Calculated properties

| Formula | Space group | Case | Theory | Remark | Result | experiment |
|---|---|---|---|---|---|---|
| zirconium sulfide ZrS2 | P42/nmc, tetragonal | - | GFN1-xTB (tight binding) | - | total energy with respect to the Fm-3m structure -31.56 meV/atom | - |
| niobium vanadium oxide NbVO5 | Pmn21, orthorhombic | - | PBE+U | - | me* 1.52 m₀ | - |
| Sc2InN3 | P-3m1 | -2% uniaxial strain along [0001] | GW (G0W0 from PBE) | - | theoretical electronic band gap 2.10 eV | - |
| sodium magnesium gallium germanide NaMgGa2Ge2 | P3m1, trigonal | - | PBE | - | electronic DOS in a window of about ±0.2 eV centered on the Fermi energy 0.277 states/eV per atom | - |
| L12 AlFe3 | Pm-3m, cubic | - | EAM (force field) | - | volume per atom 13.4 Å^3/atom | - |
| scandium copper indium oxide ScCu2InO4 | C2/m, monoclinic | under uniaxial strain of +0.75% in the [001] direction | r2SCAN | - | strain energy 0.278 meV/atom; axial stress under uniaxial loading (tensile positive) 1.103 GPa | - |
| cesium tungsten phosphide CsW2P2 | I4/mmm, tetragonal | - | SCAN | doubtful: it includes the strain energy of another functional's geometry | formation energy from the elements -0.28 eV/atom | - |
| ZrGe2SiO8 | C2, monoclinic | C2 ordering, 50% unlike pairs | PBEsol | - | formation energy from the elements -2.33 eV/atom | - |
| CuPt-ordered Ga2PAs | R3m | - | WC | - | theoretical Eg (direct) 0.909 eV | GaP0.5As0.5 (alloy, F-43m): smallest direct gap 2.04 eV (polycrystal, 1e+17 carriers per cm³, 300 K, electroreflectance) |
| Ta-Mo compound TaMo2 | I4/mmm, tetragonal | - | PBE | - | electronic DOS in a window of about ±0.2 eV centered on the Fermi energy 0.437 states/eV per atom; mean Fermi speed 7.605 10⁵ m/s; Drude ħω_p (rms average over x, y and z) 6.845 eV; bare in-plane plasma frequency ωp,ab 7.064 eV; ωp ∥ c 6.386 eV; directionally averaged resistivity–mean free path product 9.165 10⁻¹⁶ Ω m² | - |
| ThNiSn | F-43m | - | AM05 | - | volume per atom 22.8 Å^3/atom | volume 23.35 Å³/atom (diffraction) |
| LiYAgP2 | Pmmm | -2% uniaxial strain along [010] | r2SCAN | - | electronic DOS in a window of about ±0.2 eV centered on the Fermi energy 0.378 states/eV per atom | - |
| Pb2CGe | R3m, rhombohedral | - | revPBE | - | density of states at the Fermi level 0.286 states/eV per atom | - |
| Zn3SSeTe | Cm, monoclinic | -2.4% strain along the [010] axis, no transverse cell relaxation | PBE | - | average nearest-neighbor distance 2.417 Å; shortest Zn nearest-neighbour distance 2.350 Å; longest Zn bond length in the first coordination shell 2.640 Å | - |
| K2Y2S3O | Pm | - | PBEsol | - | formation energy from the elements -2.11 eV/atom | - |
| barium antimonide BaSb2 | P21/m, monoclinic | under uniaxial strain of -1.2% in the [001] direction | PET-MAD-S 1.6 (machine-learned potential) | doubtful: it relaxed to a cell whose proportions differ from the given one's by over 8% | volume per atom 36.0 Å^3/atom | - |